Simulation summary

With HSEsol, we obtain for Na$_2$BaSbH (space group P4/mbm, No. 127) a net magnetic moment μ of 0.0 μB per atom. With GGA-PBE, we obtain for calcium metatantalate (space group C2/m, No. 12) a heat of formation of -3.0 eV atom⁻¹. Calculations on NbPtGe (space group Pnma, No. 62) with GGA-PBE yield a K$_0$ of 192 GPa. With HSE06, we obtain for LiHgAsO$_4$ (space group I$\bar{4}$, No. 82) a calculated minimum vertical gap between the valence and conduction bands of 3.76 eV. Calculations on AgAcSe$_2$ (space group R$\bar{3}$m, No. 166) with r²SCAN+rVV10 yield a V/N of 27 Å³ per atom. With DD-r²SCANH, we obtain for Be$_2$BCN (space group P6$_3$/mmc, No. 194) a difference between the lowest direct and fundamental band gaps (E$_{dir}$ − E$_g$) in DD-r2SCANH of 1.85 eV. Calculations on aluminium orthophosphate (space group P6$_3$mc, No. 186) with r²SCAN yield a r2SCAN high-frequency relative permittivity of 1.95. Experiment gives AlPO4 (P3221) an electronic permittivity of 2.32 (in the basal plane, optical value quoted from Weber's handbook). With r²SCAN+rVV10, we obtain for K$_2$Tl$_8$Se$_5$ (space group P1, No. 1) a V/N of 31 Å³ per atom. Calculations on plumbous fluoride (space group P4/nmm, No. 129) with PBE0 yield a calculated minimum vertical gap between the valence and conduction bands of 6.12 eV, a calculated band gap including spin-orbit coupling of 5.69 eV, a ρ$_{calc}$ of 8.54 g/cc and a decomposition energy (negative if stable) of 54 meV/atom. In the lab, PbF2 (CaF2 type, Fm-3m) shows a band gap of 5.0 eV (approximate). In the lab, PbF2 (Fm-3m) shows a band gap of 5.84 eV (298 K, reflectance). In the lab, PbF2 (phase not stated) shows a density of 8.24 g/cm³ (293 K, one of two values). With r²SCAN, we obtain for Li$_2$Ga$_7$ (space group C2/m, No. 12) a V/N of 19 Å³ per atom. Calculations on YFe$_2$B$_2$ (space group Fddd, No. 70) with GGA-PBE yield a K$_0$ of 175 GPa. Calculations on Cs$_3$NaAu$_4$ (space group Pmmn, No. 59) with r²SCAN yield a net magnetic moment μ of 0.0 μB per atom. With r²SCAN+U, we obtain for Cr2HF7 (space group I41md) a ρ$_{calc}$ of 3.00 g/cc and a decomposition energy (negative if stable) of 40 meV/atom. Calculations on Sr₂CrRuO₆ (space group No. 225) with r²SCAN yield a V/N of 12 Å³ per atom. With r²SCAN, we obtain for LiV$_3$N$_4$ (space group Pnnm, No. 58) a ρ$_{calc}$ of 5.42 g/cc, a decomposition energy (negative if stable) of -11 meV/atom, an energy of cohesion of 5.54 eV atom⁻¹ and a Fermi-level density of states of 0.20 per eV per atom. With GGA-PBE, we obtain for NaMn$_2$F$_6$ (space group C2/m, No. 12) a heat of formation of -2.5 eV atom⁻¹. Calculations on Pr$_2$CdZn$_2$ (space group Immm, No. 71) with GGA-PBE yield a heat of formation of -0.3 eV atom⁻¹. With r²SCANh, we obtain for olivine-type Mg$_2$SiS$_4$ a calculated minimum vertical gap between the valence and conduction bands of 4.09 eV, a ρ$_{calc}$ of 2.44 g/cc and a decomposition energy (negative if stable) of -44 meV/atom. With r²SCAN, we obtain for Ca$_3$CrN$_3$ (space group Cmcm, No. 63) a ρ$_{calc}$ of 3.30 g/cc, a decomposition energy (negative if stable) of -56 meV/atom and an energy of cohesion of 4.53 eV atom⁻¹. With r²SCAN, we obtain for K3P7 (space group R3m) a heat of formation of -0.5 eV atom⁻¹. With r²SCAN, we obtain for NaUO$_2$(BO$_3$) (space group P6$_3$/mmc, No. 194) a net magnetic moment μ of 0.0 μB per atom. Calculations on AgO2 (space group R-3m) with r²SCAN yield a net magnetic moment μ of 0.0 μB per atom. With r²SCAN, we obtain for cobalt monoboride (space group P2$_1$3, No. 198) (remark: the magnetic order is undecided) a net magnetic moment μ of 0.1 μB per atom. With an optimally tuned hybrid (PBE-based), we obtain for Sr2GeSe4 (space group Ama2) a tuned SR EXX fraction of 35.0 % and a spread of the WF selected for tuning of 2.43 Å².